Computed values

When TiSc2N3 (space group Immm) is calculated with r2SCAN, the average volume per atom is 10.6 Å^3/atom.
When Ag3VO4 (C2/c) is measured, the volume is 14.58 Å³/atom (100 K, diffraction). We ran HSEsol on alpha-silver orthovanadate and found that its average volume per atom is 14.3 Å^3/atom.
We ran HSE06 on CuNd2CsS4 (space group Cmcm) and found that its average volume per atom is 26.2 Å^3/atom.
When PtDyAs (space group P6_3/mmc) is calculated with r2SCAN, the average volume per atom is 20.0 Å^3/atom.
When ZnAg2SiTeS3 (space group Cm) is calculated with r2SCAN, the average volume per atom is 22.7 Å^3/atom.
When BeCdSn2P4 (space group I-4) is calculated with r2SCAN, the average volume per atom is 22.6 Å^3/atom.
When TaZn8GaSi6Sb16 (space group I-4) (no spin) is calculated with HSEsol, the average volume per atom is 27.2 Å^3/atom.
We ran r²SCAN+rVV10 on In2YTe4 (space group R-3m) and found that its average volume per atom is 35.8 Å^3/atom.
We ran r2SCAN on Pd48SiP15 (space group Cm) and found that its average volume per atom is 14.7 Å^3/atom.
We ran r²SCAN+rVV10 on NiTlS (space group P2_1/c) and found that its average volume per atom is 20.6 Å^3/atom.
We ran r2SCAN on Zn3Ag2F8 (space group C2/m) and found that its average volume per atom is 13.9 Å^3/atom.
We ran r2SCAN on SbAsSe3 (space group Pnma) and found that its average volume per atom is 26.9 Å^3/atom.